Computed values

| Crystal | Symmetry | System | Functional | Computed Eg [eV] | measured |
|---|---|---|---|---|---|
| CdGe2O6Zn | R3 | - | GW (G0W0@PBE) | 3.59 | - |
| AlCaLiP2 | Pmmm | -2.25% biaxial strain in the (001) plane | WC | 0.00 | - |
| BaLi4La | F-43m | - | PBEsol | 0.00 | - |
| CdK2O6Se2 | R-3m | -0.5% biaxial strain in the (0001) plane | PBE | 3.60 | unstrained CdK2O6Se2 (R-3m): band gap = 4.77 eV (powder, UV-vis diffuse reflectance) |
| wurtzite CSi | - | +0.75% shear strain between [1-100] and [0001] | HSE06@PBE | 3.19 | unstrained CSi (2H, P63mc): band gap = 3.2 eV |
| NaScTe2 | I4/mcm | at 1 GPa | PBEsol | 0.51 | NaScTe2 (R-3m) at ambient pressure: band gap = 1.2 eV (powder, optical absorption) |
| 6H-CdI2 | P-3m1 | +1.5% biaxial strain in the (0001) plane | PBE+D3 | 2.17 | unstrained CdI2 (phase not stated): band gap = 3.5 eV |
| AsF6Rb | R-3 | on the lattice of KAsF6 | PBE0 | 8.20 | - |